Pb3CdTe4 (R-3m) by GFN1-xTB (tight binding) (remark: without LO-TO splitting) => highest optical phonon frequency at Γ 162 1/cm
perovskite CdCsF3, ε_[110] = -2%, uniaxial by PET-MAD-S 1.6+D3(BJ) (machine-learned potential) (remark: without LO-TO splitting) => highest optical phonon frequency at Γ 408 1/cm
indium arsenide InAs, (110) in-plane biaxial strain of +2% by PBE (remark: without LO-TO splitting) => highest optical phonon frequency at Γ 196 1/cm; vs experimental value: unstrained InAs (F-43m): highest zone-centre phonon = 221.8 cm⁻¹ (polycrystal, 295 K, micro-Raman)
zirconium oxide ZrO$_2$ (#225), in the unit cell of CeO$_2$ by r2SCAN (remark: without LO-TO splitting) => highest optical phonon frequency at Γ 423 1/cm; vs experimental value: unstrained ZrO2 (monoclinic, P21/c): highest zone-centre phonon = 753 cm⁻¹ (powder, Raman spectroscopy)
GeTa$_2$C$_2$Sn (#156) by PET-MAD-S 1.6 (machine-learned potential) (remark: without LO-TO splitting) => highest optical phonon frequency at Γ 697 1/cm
NbSe2, sheet, +0.5% biaxial strain in its plane by GFN1-xTB (tight binding) (remark: without LO-TO splitting) => highest optical phonon frequency at Γ 262 1/cm
Al$_2$SeS (#187), (0001) in-plane biaxial strain of +0.8% by PET-OMat-S+D3(BJ) (machine-learned potential) (remark: without LO-TO splitting) => highest optical phonon frequency at Γ 469 1/cm
Ge$_3$Hf$_3$N$_8$ (#174) by MACE-MPA-0 (machine-learned potential) (remark: without LO-TO splitting) => highest optical phonon frequency at Γ 680 1/cm
indium phosphide InP (#186), in the unit cell of InAs by AM05 (remark: without LO-TO splitting) => highest optical phonon frequency at Γ 281 1/cm; vs experimental value: unstrained InP (zinc blende (B3), F-43m): highest zone-centre phonon = 306.9 cm⁻¹ (confocal micro-Raman)
CdHgS2 (P-4m2), -2.25% biaxial strain in the (001) plane, other dimensions held by PBE (remark: without LO-TO splitting) => highest optical phonon frequency at Γ 284 1/cm
In2SbI (P63mc), +2% biaxial strain in the (0001) plane by PBE+D3(BJ) (remark: without LO-TO splitting) => highest optical phonon frequency at Γ 174 1/cm
In2Sc3N5 (C2/m) by MACE-MPA-0 (machine-learned potential) (remark: without LO-TO splitting) => highest optical phonon frequency at Γ 504 1/cm